PET-OMAD-S (machine-learned potential) predicts that BePbSb2 (I-42d) (+2% biaxial strain in the (100) plane) has a volume per atom of 29.0 Å³ per atom.

DFT (PBEsol) gives hexagonal-diamond Ge (P63/mmc) a volume per atom of 22.8 Å³ per atom. Experimentally, Ge (Fd-3m) has a volume of 22.64 Å³/atom (298 K, diffraction).

rVV10 predicts that SAt (P-1) has a volume per atom of 38.2 Å³ per atom.

r2SCAN meta-GGA gives Sn4SrSe5 (Immm) a volume per atom of 28.2 Å³ per atom.

vdW-DF predicts that AlNaO2 (I-42d) has a volume per atom of 12.9 Å³ per atom.

HSE06 hybrid DFT gives ZnCd6Te7 (R3m) a volume per atom of 34.4 Å³ per atom.

r2SCANh gives Al3Ga2Y2As7 (R3m) a volume per atom of 25.5 Å³ per atom.

HSE12+SOC gives Al4W3Nb (Pm) a volume per atom of 15.5 Å³ per atom.

HSE06 hybrid DFT gives CdHfAs2 (R-3m) a volume per atom of 21.8 Å³ per atom.

DFT-LDA gives NiPtSi (P42/mmc) a volume per atom of 13.6 Å³ per atom.

r2SCAN meta-GGA gives Ca3Al2GaSi2TaO14 (C2) a volume per atom of 12.0 Å³ per atom.

HSE06 hybrid DFT predicts that MgAg2ZrSe4 (I-42m) has a volume per atom of 27.7 Å³ per atom.

r2SCAN meta-GGA predicts that In2Tl3Cl2Br3 (Cm) has a volume per atom of 35.3 Å³ per atom.

PET-OMat-S (machine-learned potential) gives AgScLa2 (P4mm) a volume per atom of 28.5 Å³ per atom.

r2SCAN meta-GGA predicts that Ga2AlAs3 (F222) has a volume per atom of 18.6 Å³ per atom.

r2SCAN meta-GGA predicts that Sr3Li3P2Sb (P-62m) has a volume per atom of 24.0 Å³ per atom.